Simulation summary

MgKN3O6 (R3)
functional: LDA
mean atomic volume: 11.1 Å^3/atom

AlCu2Rh (F-43m)
functional: PBEsol
frequency of the lowest Γ-point optical mode (negative values denote imaginary frequencies): 161.8 1/cm

NiAs-type magnesium telluride, +4.5% shear strain between [1-100] and [11-20]
functional: MACE-MPA-0 (machine-learned potential)
total energy per atom referenced to zero strain: 3.652 meV/atom
shear stress component: 0.977 GPa

MgCu2SiS4 (Pmn21), +0.5% biaxial strain in the (001) plane
functional: LDA
mean atomic volume: 18.0 Å^3/atom
experimental value: unstrained MgCu2SiS4 (Pmn21): volume = 18.83 Å³/atom (293 K, diffraction)

calcium bromide (R-3m)
functional: rev-vdW-DF2
frequency of the lowest Γ-point optical mode (negative values denote imaginary frequencies): 98.92 1/cm
lattice thermal conductivity (κ_xx + κ_yy + κ_zz)/3 at 300 K: 2.855 W/(m·K)
κ_L perpendicular to c at 300 K: 3.809 W/(m·K)
isotropic average of the lattice thermal conductivity tensor at 300 K in the absence of isotopic disorder: 2.876 W/(m·K)

Al3Rh2Nb (P4/mmm)
functional: PBEsol
bulk modulus B: 186 GPa

HfMgSb (P4/nmm)
functional: PET-OMAD-S (machine-learned potential)
Voigt–Reuss–Hill shear modulus: 33.25 GPa
Hill-averaged Young's modulus: 86.33 GPa
C11: 99.87 GPa
C12: 60.60 GPa
C13: 43.21 GPa
C33: 151.6 GPa

ordered LiBeP0.5Sb0.5 (P4mm)
functional: PBEsol
remark: doubtful
ε_s: 17.0

Al4ZnSi (I4_1/amd)
functional: LAK
mean density of states in a window of roughly ±0.4 eV centred on E_F: 0.352 states/eV per atom

BaCu2Ni (R3m)
functional: HSE06
formation energy per atom: 0.01 eV atom⁻¹

PtCa6O8 (Fm-3m)
functional: HSE06
calculated minimum vertical band gap: 3.590 eV

IrHf (P4/mmm)
functional: PBEsol+SOC
mean atomic volume: 16.9 Å^3/atom

Sn3TiSe8 (P2/m), +3.6% uniaxial strain along [100], other dimensions held
functional: r2SCAN+D3(BJ)
frequency of the lowest Γ-point optical mode (negative values denote imaginary frequencies): -90.46 1/cm

RbAg2H2F (I4/mmm)
functional: DD-RSH-CAM
calculated band gap: 2.71 eV

Ga3P2Sb (I-4m2), +2.4% biaxial strain in the (001) plane
functional: PET-OMat-S (machine-learned potential)
total energy per atom referenced to zero strain: 8.018 meV/atom
avg. in-plane stress (+ = tension): 2.263 GPa

Sc5C3N (P6_3mc)
functional: PBEsol
Voigt–Reuss–Hill shear modulus: 33.49 GPa
Hill-averaged Young's modulus: 92.22 GPa
C11: 170.7 GPa
C12: 118.0 GPa
C13: 91.25 GPa
C33: 181.2 GPa